crystal & symmetry & case & theory & remark & result & expt. \\
\hline
Al1 F1 Na1 O4 P1 & C2/c, No. 15 & V$_{F}^{0}$ defect, 48-atom cell & DSH & doubtful & theoretical widest gap near the Fermi level 4.427 eV & - \\
beta-K2SO4-type barium orthosilicate & - & B$_\text{Si}$, sublattice concentration 1/4 & HSE06 & - & theoretical widest gap near the Fermi level 4.141 eV; theoretical gap between filled and empty levels 1.639 eV; net spin moment of the cell 1 μB; largest spin moment on one atom 0.539 μB & - \\
monoclinic Ga2S3 & Cc & Ge substituting for S (site 1 of 3), 1 in 24 & HSE06 & doubtful & theoretical widest gap near the Fermi level 1.481 eV & undoped Ga2S3 (Cc): band gap = 3.2 eV \\
Ag$_{2}$HgSnS$_{3}$Se & No. 8 & - & mBEEF & - & theoretical widest gap near the Fermi level 0.278 eV; theoretical gap between filled and empty levels 0.278 eV & - \\
BaPbF$_{6}$ (barium hexafluoroplumbate) & No. 166 & O$_\text{F}$, 2.08% O doping & HSE06 & - & theoretical widest gap near the Fermi level 4.130 eV; theoretical gap between filled and empty levels 4.130 eV; net spin moment of the cell 1 μB; largest spin moment on one atom 0.914 μB & - \\
ZrICl & C2/m & Br substituting for Cl, 8.33% Br & HISS & - & theoretical widest gap near the Fermi level 1.196 eV; theoretical gap between filled and empty levels 1.196 eV & - \\
Ca2Sn3O8 & C2/m & - & HSE06 & - & theoretical widest gap near the Fermi level 4.372 eV; theoretical gap between filled and empty levels 4.372 eV & - \\
CaMg$_{2}$N$_{2}$ (calcium magnesium nitride) & No. 164 & As$_\text{N}$, sublattice concentration 1/18 & MVS & - & theoretical widest gap near the Fermi level 2.621 eV; theoretical gap between filled and empty levels 2.621 eV & undoped CaMg2N2 (trigonal P-3m1): band gap = 3.2 eV (powder, 300 K, diffuse reflectance) \\
ordered ZnS$_{0.2}$Te$_{0.8}$ & No. 8 & Sb$_\text{Zn}$ (next to 4 Te), sublattice concentration 1/25 & HSE06 & - & theoretical widest gap near the Fermi level 1.005 eV; theoretical gap between filled and empty levels 1.005 eV; net spin moment of the cell 1 μB; largest spin moment on one atom 0.400 μB & - \\
ScZn$_{3}$AlO$_{6}$ & No. 160 & Al$_\text{Zn}^{0}$ (site 2 of 3), periodic cell with 33 atoms & HSE06 & doubtful: the k-mesh, or the interpolation on it, may be too coarse & theoretical widest gap near the Fermi level 3.345 eV & - \\
Ba$_{2}$ZnO$_{3}$ & No. 15 & Bi$_\text{Zn}$, sublattice concentration 1/4 & HSE06 & - & theoretical widest gap near the Fermi level 1.891 eV; theoretical gap between filled and empty levels 1.236 eV; net spin moment of the cell 1 μB; largest spin moment on one atom 0.113 μB & - \\
ordered Cd$_{0.25}$Zn$_{0.75}$Se & No. 115 & Sb$_\text{Zn}$ (site 1 of 2), 16.7% Sb doping & HSE06 & - & theoretical widest gap near the Fermi level 0.831 eV; theoretical gap between filled and empty levels 0.000 eV & Cd0.25Zn0.75Se (alloy, F-43m): band gap = 2.46 eV (film, 15 K, photoluminescence) \\
SrB$_{2}$MnO$_{6}$ & No. 148 & v$_\text{B}^{0}$, periodic cell with 40 atoms & MS1 & doubtful & theoretical widest gap near the Fermi level 0.900 eV; theoretical gap between filled and empty levels 0.900 eV & - \\
ordered GeS$_{0.375}$Te$_{0.625}$ & No. 8 & Li$_\text{i}^{0}$, periodic cell with 32 atoms & PBEsol & - & theoretical widest gap near the Fermi level 0.303 eV; theoretical gap between filled and empty levels 0.000 eV & - \\
SnSb$_{2}$Te$_{4}$ & No. 166 & - & B3LYP & - & theoretical widest gap near the Fermi level 0.948 eV; theoretical gap between filled and empty levels 0.948 eV & - \\
cubic magnesium peroxide & - & - & ωB97X & - & theoretical widest gap near the Fermi level 11.96 eV; theoretical gap between filled and empty levels 11.96 eV & MgO2 (Pa-3): optical gap = 4.41 eV (nanostructure, UV-Vis absorption) \\
Y$_{3}$Cu$_{3}$Sb$_{4}$ & No. 220 & - & PBEsol & - & theoretical widest gap near the Fermi level 0.296 eV; theoretical gap between filled and empty levels 0.296 eV & - \\
ZnGa$_{2}$O$_{4}$ (zinc gallate) & No. 74 & v$_\text{Ga}^{0}$ (4-fold site), periodic cell with 28 atoms & r²SCAN+rVV10 & - & theoretical widest gap near the Fermi level 1.605 eV; theoretical gap between filled and empty levels 0.000 eV & - \\
Hf2TiGeO8 & P2 & - & SCAN+rVV10 & - & theoretical widest gap near the Fermi level 3.589 eV; theoretical gap between filled and empty levels 3.589 eV & - \\
Zn$_{3}$SSe$_{2}$ & No. 156 & H$_\text{i}^{0}$, periodic cell with 36 atoms & HSE06 & - & theoretical widest gap near the Fermi level 1.258 eV; theoretical gap between filled and empty levels 0.975 eV; net spin moment of the cell 1 μB; largest spin moment on one atom 0.234 μB & - \\
SrGe$_{2}$I$_{6}$ & - & v$_\text{I}^{0}$ (next to 3 Ge) in a sheet, periodic cell with 27 atoms & HSE06 & - & theoretical widest gap near the Fermi level 1.493 eV; theoretical gap between filled and empty levels 0.633 eV; net spin moment of the cell 1 μB; largest spin moment on one atom 0.131 μB & - \\
Ga3Al2B3P8 & P222 & neutral P vacancy (next to 1 B), 32-atom cell & DD-RSH-CAM & - & theoretical widest gap near the Fermi level 0.679 eV; theoretical gap between filled and empty levels 0.000 eV & - \\
Mg3CdF8 & Cmmm & - & r2SCAN & - & theoretical widest gap near the Fermi level 5.712 eV; theoretical gap between filled and empty levels 5.712 eV & - \\
SiS$_{2}$ (silicon disulfide) & No. 14 & Pt$_\text{Si}$, sublattice concentration 1/12 & r²SCAN+D3(BJ) & - & theoretical widest gap near the Fermi level 1.560 eV; theoretical gap between filled and empty levels 0.929 eV & - \\